Calculated properties

Task: estimate the DFT (r2SCAN) result for Ca3SiO (Imma) (-3% biaxial strain in the (010) plane).
Answer: volume per atom 19.9 A^3/atom
Experiment gives unstrained Ca3SiO (Pnma) a volume of 20.98 Å³/atom (diffraction).

Q: What does optPBE-vdW give for TiIrCoAl (F-43m)?
A: The formation energy per atom is -0.84 eV per atom.

Q: What does hybrid DFT (HSE06) give for FeMn3Pd3 (Cm) (remark: not the ground state)?
A: The theoretical band-gap energy is 0.00 eV.

Q: What does hybrid DFT (HSE06) give for Cs3NbO4 (Imm2) (+1.5% biaxial strain in the (001) plane, other dimensions held)?
A: The electron effective mass is 0.55 m₀.

Q: What does rVV10 give for C$_{17}$H$_{22}$B$_{10}$ (P$\bar{1}$) (at 4 GPa)?
A: The volume per atom is 7.7 A^3/atom.
In the lab, C17H22B10 (P-1) at ambient pressure shows a volume of 9.63 Å³/atom (293 K, diffraction).

Q: What does DFT (r2SCAN) give for ZrTiCo2 (P42/mmc)?
A: The D(E) averaged from about 0.4 eV below to about 0.4 eV above E$_F$ is 0.618 states/eV per atom, the spin polarization around the Fermi energy is 58.56 %, the maximum site-projected spin moment is 1.432 μ_B and the total-energy difference E − E(ordered Fm$\bar{3}$m) is 1.888 meV/atom.

Task: estimate the DFT (LDA) result for Zr$_2$FeAl$_3$ (R$\bar{3}$m) (spins tetrahedral).
Answer: net spin moment 0.00 Bohr magnetons per atom

Q: What does DFT-PBEsol give for palmierite-type Ba$_3$Nb$_2$O$_8$ (R$\bar{3}$m)?
A: The electron effective mass is 0.43 m₀.

Q: What does DFT-PBEsol give for CdHgSSe (Pmm2)?
A: The volume per atom is 26.9 A^3/atom.

Q: What does DFT-PBEsol give for Sr$_2$Pt$_3$ZnSb$_4$ (P$\bar{4}$m2) (remark: without LO-TO splitting)?
A: The highest Γ-point phonon frequency is 186 1/cm.

Q: What does DFT (r2SCAN) give for Zr$_6$ZnSb$_2$ (P$\bar{6}$2m) (at 2 GPa)?
A: The relative volume change is -1.669 %.

Task: estimate the r2SCAN+D3(BJ) result for La$_2$GeBr$_2$ (P$\bar{3}$m1) (+3.38% shear strain between [1-100] and [11-20]).
Answer: theoretical band-gap energy 0.47 eV

Q: What does DFT-PBEsol give for Ba4AlInSn2Bi2 (Pm)?
A: The formation energy per atom is -0.67 eV per atom.

Q: What does hybrid DFT (HSE06) give for MnPtO$_4$ (C2/m)?
A: The theoretical band-gap energy is 2.18 eV.

Task: estimate the MS-B86bl result for Ni$_6$Al$_5$Si (Cmmm) (remark: doubtful: it includes the strain energy of another functional's geometry).
Answer: formation energy per atom -0.66 eV per atom

Task: estimate the SevenNet-l3i5 (machine-learned potential) result for HfNi$_4$Hg (F$\bar{4}$3m).
Answer: formation energy per atom -0.31 eV per atom